Simulation summary

With G₀W₀@r2SCAN, plus r2SCAN's shift by spin-orbit coupling, we obtain for GaP (geometry optimized with r2SCAN) a calculated band-gap energy of 2.4 eV. Experiment gives GaP (F-43m) a band gap of 2.34 eV (zinc blende, 10 K).